Q: What does hybrid DFT (HSE06) give for K2Zn6O7 in P42/mnm (-0.75% biaxial strain in the (100) plane)?
A: The calculated lowest direct bandgap is 2.508 eV.

Task: estimate the HSE06@PBE result for HfPtS₄ in #10 ((100)-plane biaxial strain: +2.4%).
Answer: calculated lowest direct bandgap 1.772 eV

Q: What does HSE06@PBE give for CsSnCl₂Br in #123 ((001)-plane biaxial strain: +1%)?
A: The calculated lowest direct bandgap is 1.216 eV.
Measurements on unstrained CsSnCl2Br (alloy, Pm-3m) find a band gap of 2.42 eV (diffuse reflectance).

Q: What does DFT (PBE) give for a sheet of Ga2TeSe (+0.5% biaxial strain in its plane)?
A: The calculated lowest direct bandgap is 1.251 eV.

Q: What does GW (G₀W₀@PBEsol) give for WMoTe4 in P-6m2 (at 1 GPa)?
A: The calculated lowest direct bandgap is 1.235 eV.

Task: estimate the rev-vdW-DF2 result for Ge4SSe2Te in Pm (+1% uniaxial strain along [010], other dimensions held).
Answer: calculated lowest direct bandgap 0.659 eV

Q: What does r2SCANh give for Al₅InN₆ in #164 (under +1.8% shear between [1-100] and [0001])?
A: The calculated lowest direct bandgap is 4.868 eV.

Q: What does WC give for Al2GaAs3 in P3m1?
A: The calculated lowest direct bandgap is 1.147 eV.

Q: What does rSCAN give for wurtzite MgTe (external pressure of 3 GPa)?
A: The calculated lowest direct bandgap is 3.423 eV.
As measured, MgTe (β, wurtzite, P63mc) at ambient pressure has a band gap of 3.49 eV (direct).

Q: What does hybrid DFT (HSE06) give for Pb₂ZrTiO₆ in #99 ((001)-plane biaxial strain: +1.2%)?
A: The calculated lowest direct bandgap is 3.275 eV.

Task: estimate the revPBE result for BaAl₂ZrO₆ in #123.
Answer: calculated lowest direct bandgap 2.178 eV

Q: What does HSE06@PBE give for Rb₂FBr in #127 (under uniaxial strain of +1% in the [100] direction)?
A: The calculated lowest direct bandgap is 4.637 eV.